r2SCAN run on EuNiCu (Imma) finished: calculated bandgap energy = 0.00 eV
r2SCAN run on SrFeAsF (P4/nmm) finished: calculated bandgap energy = 0.47 eV
r2SCAN+U run on Li3Co2Fe2O8 (C2/m) finished: calculated bandgap energy = 1.61 eV
r2SCAN run on InThNSe2 (P21/m) finished: calculated bandgap energy = 0.90 eV
HSE06 run on Pd6As2Se11 (P1) finished: calculated bandgap energy = 1.59 eV
PBE run on Tm2Ag5In (I41/amd), spin-unpolarized (remark: 4f levels left out) finished: calculated bandgap energy = 0.00 eV
HSE06 run on RbKGe2Cl6 (Pc) finished: calculated bandgap energy = 3.47 eV
r2SCAN+rVV10 run on Cs2PdSe4 (Cmcm) finished: calculated bandgap energy = 0.72 eV
r2SCAN run on KInTe2 (I4/mcm) finished: calculated bandgap energy = 0.52 eV
HSE06 run on BaBiO2Br (C2/m) finished: calculated bandgap energy = 4.62 eV
r2SCAN+rVV10 run on LiCaI3 (R3c) finished: calculated bandgap energy = 4.36 eV
r2SCAN run on Y2ZnTl (Fm-3m) finished: calculated bandgap energy = 0.00 eV
HSE06 run on Ba2AcTaO6 (I4/m) finished: calculated bandgap energy = 5.11 eV
HSE06 run on hafnium selenite (C2/m) finished: calculated bandgap energy = 5.31 eV
GW (G0W0 from r2SCAN) run on aluminum thiophosphate (P-42c), start: r²SCAN finished: calculated bandgap energy = 4.72 eV
G0W0 with spin-orbit coupling run on Tl2SnS3 (C2/m) finished: calculated bandgap energy = 1.63 eV [experimental value: band gap 1.44 eV (monoclinic)]
r2SCAN run on Na3Ag2Cu(CN)6 (C2/m) finished: calculated bandgap energy = 2.08 eV
HSE06 run on TlCu3O2 (P-3m1) finished: calculated bandgap energy = 1.20 eV
HSE06 run on GaAl(BO3)2 (P2/c) finished: calculated bandgap energy = 7.05 eV
HSE06 run on CsSr2BrCl4 (I4/mcm) finished: calculated bandgap energy = 6.34 eV
HSEsol run on CsNbSe3 (P63mc) finished: calculated bandgap energy = 0.51 eV
r2SCAN+rVV10 run on bismuthinite (bismuth(III) sulfide) finished: calculated bandgap energy = 1.60 eV [experimental value: band gap 1.3 eV (orthorhombic)]
r2SCAN run on Ni2AlSi (P21) finished: calculated bandgap energy = 0.00 eV
HSE06 run on KRe3O2N4 (Amm2) finished: calculated bandgap energy = 1.14 eV
HSE06 run on FeCrF6 (R-3) finished: calculated bandgap energy = 3.90 eV
HSE06 run on (H3O)GeF5 (P21) finished: calculated bandgap energy = 7.89 eV
r2SCAN+U run on KCrTi2O6 (C2/m) finished: calculated bandgap energy = 1.64 eV
HSE06 run on KAgO2 (Pmmm) finished: calculated bandgap energy = 2.26 eV
HSE06 run on Ag2CO3 (C2/m) finished: calculated bandgap energy = 1.84 eV [experimental value: Ag2CO3 (monoclinic, P21/m): band gap 2.5 eV]
HSE06 run on B14Se2S3 (Cm) finished: calculated bandgap energy = 3.27 eV
r2SCAN+rVV10 run on lanthanum yttrium sulfide (Cmcm) finished: calculated bandgap energy = 1.10 eV [experimental value: LaYS3 (P21/m): band gap 2.0 eV (at an unstated temperature)]
r2SCAN+U run on ZnMnO2 (P3m1) finished: calculated bandgap energy = 0.76 eV